First-principles data

In the lab, Mg2Si (Fm-3m) shows a volume of 21.22 Å³/atom (diffraction). According to PET-MAD-S 1.6 (machine-learned potential), antifluorite Mg2Si has a mean atomic volume of 21.1 Å3/atom.
At the PET-OMat-S (machine-learned potential) level, SnGeSeTe [P4mm, tetragonal] shows a mean atomic volume of 28.7 Å3/atom.
At the LAK level, PbSnSSe [P4/mmm, tetragonal] shows a mean atomic volume of 29.0 Å3/atom.
Measurements on ZnSnAs2 (I-42d) find a volume of 25.04 Å³/atom (diffraction). At the r2SCAN level, chalcopyrite ZnSnAs2 [I-42d, tetragonal] shows a mean atomic volume of 25.3 Å3/atom.